Simulation summary

Al2K2Sb2O7 [P-3m1] / DFT-HSE06 / computed bandgap energy: 4.5 eV
Zr2CdN2Cl4 [P6_3mc] / r²SCAN+rVV10 / computed bandgap energy: 2.2 eV
K2LaNbO4(O2) [P-421m] / DFT-HSE06 / computed bandgap energy: 5.0 eV
A15 Mo3Ga [Pm-3n] / DFT-r2SCAN / computed bandgap energy: 0.0 eV; vs lab value: band gap = 0 eV (A15, a metal, no gap)
Pt4NiLa [Cmmm] / DFT-r2SCAN / computed bandgap energy: 0.0 eV
FeSc2H2 [I4/mmm], no spin / DFT-r2SCAN / computed bandgap energy: 0.0 eV
Ta4TiSiC4 [P6_3mc] / DFT-PBE / computed bandgap energy: 0.0 eV
Eu2SiO4 [C2/m] / r²SCAN+rVV10 / computed bandgap energy: 0.3 eV; vs lab value: Eu2SiO4 (P21/c): band gap = 2.5 eV (295 K, optical absorption edge)
CoO [F-43m] / r²SCAN+U / computed bandgap energy: 1.3 eV
InOCl [C2/m] / HSEsol / computed bandgap energy: 3.8 eV
Ni2Sr3O5F2 [I4/mmm] / DFT-r2SCAN / computed bandgap energy: 0.0 eV
Ba3Ra2Br10 [Amm2] / DFT-HSE06 / computed bandgap energy: 4.8 eV
MgAl2O7B2 [R-3c] / DD-RSH-CAM / computed bandgap energy: 9.7 eV
CrNaF4 [Fdd2] / r²SCAN+U / computed bandgap energy: 3.5 eV
HgK2Te [Fm-3m] / DFT-HSE06 / computed bandgap energy: 2.4 eV
La2NiMnO6 [P21/c] / DFT-HSE06 / computed bandgap energy: 2.9 eV; vs lab value: band gap = 1.42 eV (monoclinic B-site ordered double perovskite, ceramic, UV-visible absorption)
RbXeF5 [Cmc2_1] / DFT-r2SCAN / computed bandgap energy: 4.1 eV
V5GeB2 [I4/mcm] / DFT-r2SCAN / computed bandgap energy: 0.0 eV
Be2CsF5 [P31m] / DFT-HSE06 / computed bandgap energy: 8.8 eV
WPbBa2O6 [R-3] / DFT-HSE06 / computed bandgap energy: 3.1 eV
MgPtF6 [R-3] / DFT-HSE06 / computed bandgap energy: 4.7 eV
GdMnAu2 [R-3m] / DFT-r2SCAN / computed bandgap energy: 0.0 eV
GaMnCs2H6 [P-3m1] / DFT-HSE06 / computed bandgap energy: 3.0 eV
NaRb2BF6 [Fm-3m] / r²SCAN0 / computed bandgap energy: 10.5 eV